DFT results

Calculations on vacancy-ordered double perovskite cesium hexachlorostannate with HSEsol yield a net moment of 0.00 μB per atom.
Calculations on rhombohedral LiMgTl2 (R-3m) with DFT-r2SCAN yield an energy of formation of -0.11 eV per atom.
With DFT-r2SCAN, we obtain for tetragonal MgTa2Si2 (P4/mbm) a net moment of 0.00 μB per atom.
With DFT-r2SCAN, we obtain for orthorhombic CsNaH2 (Cmce) a density of 2.65 g/cm³, an energy above competing phases of 30 meV/atom and a cohesive energy of 1.85 eV/atom.
As measured, Rb2KInF6 (I4/m) has a volume of 18.76 Å³/atom (270 K, diffraction). Calculations on tetragonal Rb2KInF6 with DFT-r2SCAN yield a volume of 18.7 Å³ per atom.
With DFT-r2SCAN, we obtain for DyMoO4Cl (C2/m) a volume of 17.2 Å³ per atom.
As measured, GdRh3B2 (P6/mmm) has a saturation moment per atom of 1.283 μB. Calculations on GdRh3B2 (P6/mmm) with DFT-r2SCAN yield a net moment of 1.22 μB per atom.
Calculations on MnS·H2O (Pmmn) with r2SCAN+rVV10 yield a largest atomic moment of 3.99 μB, a magnetisation of 0.00 T and a lead of parallel spins over the best other order of -101.1 meV per magnetic atom.
With DFT-PBEsol, we obtain for PbTcO3 (Imma) a calculated least direct gap of 0.53 eV.
Calculations on cubic BaCo2F6 (Fm-3m) with r2SCAN+U yield a net moment of 0.00 μB per atom.
Calculations on hexagonal Gd6AuBi2 (P-62m) with DFT-r2SCAN yield a bulk modulus of 60 GPa.
With DFT-r2SCAN, we obtain for cubic TiRhBi (F-43m) a calculated band gap of 0.91 eV.
Calculations on α-CaAlF5 (C2/c) with DFT-r2SCAN yield an electronic permittivity by r2SCAN of 1.96.
With DFT-r2SCAN, we obtain for NbSb (Cmcm) an energy of formation of -0.09 eV per atom.
Calculations on orthorhombic RbCuMn3Te4 (Imm2) with DFT-HSE06 yield a calculated band gap of 0.00 eV.
Calculations on trigonal Na3Co4S8 (P-3m1) (nonmagnetic calculation) with DFT-r2SCAN yield an energy of formation of -0.74 eV per atom.
Calculations on AgInI4 (C2) with DFT-PBE yield a density of 3.09 g/cm³, an energy above competing phases of 7 meV/atom and a cohesive energy of 2.13 eV/atom.
Calculations on tetragonal TlOBr (P4/nmm) with r2SCAN+rVV10 yield a net moment of 0.00 μB per atom.
With DFT-r2SCAN, we obtain for hexagonal NaRh6As4 (P-6m2) a density of 9.29 g/cm³, a cohesive energy of 4.68 eV/atom and a states at Fermi level of 0.433 per eV per atom.
Calculations on monoclinic N2SeS2O2 (P21) with r2SCAN+D4 yield a calculated band gap of 1.67 eV.
With r2SCAN+U, we obtain for orthorhombic CrF3 (chromium(III) fluoride) (Imma) a largest altermagnetic splitting of 0.08 eV, a mean altermagnetic splitting of 0.013 eV and a lead of the best altermagnetic order over the best other of 1.9 meV per magnetic atom.
With DFT-PBE, we obtain for cubic HfGa3 (Pm-3m) (nonmagnetic calculation) a shear modulus of 28 GPa and a Young's modulus of 78 GPa.
Calculations on tetragonal CsTlSnBr6 (P42/mmc) with HSEsol yield a volume of 33.1 Å³ per atom.
Calculations on Na3Sc2F9 (R32) with DFT-r2SCAN yield an energy of formation of -3.63 eV per atom.
Calculations on monoclinic NbMn3B4 (Pm) with DFT-r2SCAN yield a density of 6.62 g/cm³, a cohesive energy of 5.58 eV/atom and a states at Fermi level of 0.358 per eV per atom.
In the lab, FeBr3 (R-3) shows a formation enthalpy of -268.2 kJ/mol (298 K). With DFT-PBE, we obtain for rhombohedral FeBr3 (iron(III) bromide) (R-3) an energy of formation of -0.45 eV per atom.
Calculations on monoclinic Hf5Sn2Te2Se10 (Pm) with r2SCAN+rVV10 yield an energy of formation of -1.22 eV per atom.
Calculations on monoclinic CsFeSe2 (C2/m) (double counting: fixed, kelvin: 600) with PBEsol+DMFT at 600 K with a fixed double counting, paramagnetic yield a paramagnet's largest lasting local moment along one axis by DMFT of 2.5 μB and a largest instantaneous local moment along one axis by DMFT of 2.79 μB.
With r2SCAN+U, we obtain for CaCoO2 (P-421m) an energy of formation of -2.17 eV per atom.
Calculations on Ti9Sn2B4S5 (P3m1) with DFT-PBE yield an energy of formation of -1.11 eV per atom.
When Fe3ZnN (Pm-3m) is measured, the saturation moment per atom is 0.9576 μB (5 K, magnetometry). Calculations on rhombohedral Fe3ZnN (R-3m) with DFT-r2SCAN (remark: the magnetic order is undecided) yield a net moment of 0.00 μB per atom.
With DFT-PBE, we obtain for rhombohedral MoAl5 (R-3c) a bulk modulus of 119 GPa.